First-principles data

tetragonal Ir₂RuNb in P4/mmm, #123, neutral antisite Nb on the Ru sublattice, cell size N_atoms = 32 | PBEsol | density of states N(E) averaged over approximately EF ± 0.4 eV 0.694 states/eV per atom
monoclinic Co₂Ti₅ in C2/c, #15, neutral antisite Co on the Ti sublattice (13-fold site), Co-rich limit, 28-atom supercell | r²SCAN | ΔEf 0.61 eV
rhombohedral BiSc₂NaO₆ in R3, #146, Cd incorporated on the Na sublattice, 1 of 4 replaced | PBEsol | computed largest Eg near the Fermi energy 2.582 eV | computed occupied-unoccupied gap 0.000 eV
orthorhombic ordered Sc₄Pt₃Sn₀.₅Ge₀.₅ in Fmm2, #42 | r2SCAN+rVV10 | density of states N(E) averaged over approximately EF ± 0.4 eV 0.636 states/eV per atom
tetragonal ordered HgS₀.₅Te₀.₅ (110) surface in I4̄2d, #122, 4.4 Å thin film | N12-SX | computed bandgap 1.99 eV
tetragonal Bi₅SnIn₂Ni₄ in P4̄2m, #111 | r²SCAN | volume 22.6 Å3/atom
orthorhombic ordered CdS₀.₅Se₀.₅ (001) surface in Pmmn, #59, 7.8 Å thin film | HSE06 (remark: doubtful: it includes the strain energy of another functional's geometry) | surface energy σ 0.44 J/m2
trigonal Ga₆Ti₁₀N in P3̄1m, #162 | r²SCAN | lattice parameter a 7.564 angstrom | c 5.259 angstrom
monoclinic H₂CdO₂ in Cm, #8 | r²SCAN | computed largest Eg near the Fermi energy 2.307 eV | computed occupied-unoccupied gap 2.307 eV; vs expt.: H2CdO2 (P-3m1): band gap 4.45 eV (nanostructure, 40 nm, optical absorption)
trigonal GaInTe (112̄0) surface in P3m1, #156, 4.2 Å thin film | HSE12 (remark: doubtful: this k-mesh is coarse for a metal) | CBM depth below vacuum 3.67 eV
Sr2Rh4Sn3Bi in P-4m2, neutral Sn-on-Rh antisite (site 2 of 3), 30-atom cell | HSE06 | density of states N(E) averaged over approximately EF ± 0.4 eV 0.440 states/eV per atom
Ru3Pt5 in P4/mmm, (110) surface, 9.6 Å film | r²SCAN | surface energy σ 2.46 J/m2